Al2Sc3N5 in Immm; GGA-PBEsol (remark: doubtful); electron band mass 0.34 m0
tetragonal RhAuBi4 in No. 97; MACE-MPA-0 (machine-learned potential) (remark: without LO-TO splitting); highest Γ-point phonon frequency 99 1/cm
hexagonal YAl2P in No. 180; r²SCAN; N(E) within ~0.4 eV of E_F 0.500 states/eV per atom
tetragonal Pb2ZrTaO6 in No. 123; GGA-PBEsol; volume per atom 13.7 Å3/atom
rhombohedral In5NP2As2 in No. 160; MACE-MPA-0 (machine-learned potential); volume per atom 25.4 Å3/atom
Sr2RuTiO6 in P4/mmm; GGA-PBE; D_calc 5.685 g/cm^3; mean nearest-neighbor separation 2.121 angstrom; a 3.925 angstrom; c lattice constant 7.965 angstrom; average distance from the Ti site to its 6 nearest neighbors 1.960 angstrom
Co2NiCu in I4/mmm; PET-OMat-S (machine-learned potential); volume per atom 11.1 Å3/atom
In6TeS5, sheet, -1.5% uniaxial strain along a shortest lattice vector; r2SCAN+rVV10 (remark: doubtful); IP 6.61 eV
trigonal Zn4S3Se in No. 156, +1% isotropic strain within the (0001) plane; GGA-PBEsol; a 3.873 angstrom; c lattice constant 12.49 angstrom; D_calc 4.468 g/cm^3; mean nearest-neighbor separation 2.340 angstrom; shortest Zn–neighbor distance in the first coordination shell 2.321 angstrom; distance from zinc to the furthest atom in its first coordination sphere 2.442 angstrom
cubic Cu2Se (dicopper selenide) in No. 224, pressurized to 4.5 GPa; GGA-PBEsol; a 5.040 angstrom; D_calc 5.346 g/cm^3; mean nearest-neighbor separation 2.182 angstrom; shortest Se–neighbor distance in the first coordination shell 2.182 angstrom; distance from selenium to the furthest atom in its first coordination sphere 2.182 angstrom; relative volume change -6.188 % [experiment: Cu2Se (monoclinic) at ambient pressure: density 6.84 g/cm³]
HfVRe in Imma; GGA-PBEsol; distance from vanadium to the furthest atom in its first coordination sphere 2.579 angstrom
triclinic Rb2Mn3Ge5O14 in No. 1; PBE+U; max. atomic spin moment m_s 4.600 Bohr magnetons
tetragonal YSi2NbO8 in No. 119; GGA-PBE; orientationally averaged effective hole mass (harmonic average) 2.508 m0; G_VRH 89.83 GPa; aggregate Young's modulus Y (VRH) 233.0 GPa; C11 351.9 GPa; C12 52.21 GPa
tetragonal WRuN in No. 129, uniaxial strain ε = +2.4% along [100]; r²SCAN; c lattice constant 8.620 angstrom; D_calc 14.25 g/cm^3; mean nearest-neighbor separation 2.305 angstrom; shortest N–neighbor distance in the first coordination shell 2.127 angstrom; distance from nitrogen to the furthest atom in its first coordination sphere 2.217 angstrom; mean strain normal to the load axis -0.718 %
monoclinic La4TeS3O4 in No. 8, -0.5% isotropic strain within the (100) plane; PET-MAD-S 1.6 (machine-learned potential); volume per atom 20.3 Å3/atom
HfGeSi4N8 in F-43m; GLLB-SC; calculated electronic band gap 4.68 eV
trigonal HfZr2N3 in No. 164, uniaxial strain ε = -1.2% along [11-20]; PET-OMAD-S (machine-learned potential); volume per atom 11.6 Å3/atom
FeCoPdAu in Pmmm; GGA-PBE; N(E) within ~0.2 eV of E_F 0.855 states/eV per atom; average electron speed at the Fermi level 3.075 10⁵ m/s; degree of spin polarisation around E_F -68.58 %; max. atomic spin moment m_s 3.117 Bohr magnetons
rhombohedral Sb2Te3 (diantimony tritelluride) in No. 166, -3% isotropic strain within the (0001) plane; LDA (remark: without LO-TO splitting); highest Γ-point phonon frequency 175 1/cm [experiment: unstrained Sb2Te3 (rhombohedral, R-3m): highest zone-centre phonon 165 cm⁻¹ (Raman spectroscopy)]
rhombohedral Ge2SSe in No. 166; PET-OMat-S (machine-learned potential); ΔH_f -0.20 eV per atom
Hf2ZrS6, sheet, +1.5% biaxial strain in its plane; GGA-PBE; IP 6.46 eV
orthorhombic Bi2Ga2Al2Se9 in No. 55; MACE-MPA-0 (machine-learned potential); G_VRH 13.93 GPa; aggregate Young's modulus Y (VRH) 35.36 GPa; isotropic Poisson ratio (VRH) 0.269; longitudinal wave velocity of the polycrystalline aggregate 2.933 km s⁻¹; transverse elastic wave velocity in the polycrystal 1.649 km s⁻¹; Θ_D (elastic) 178.7 K
trigonal Sn2GeSe6 in No. 162, +2.4% isotropic strain within the (0001) plane; rev-vdW-DF2; lowest ω_opt(Γ) (< 0 if imaginary) 50.00 1/cm
orthorhombic Sr4IrCrO8 in No. 65; PBE+U; magnetization M 0.07 μB/atom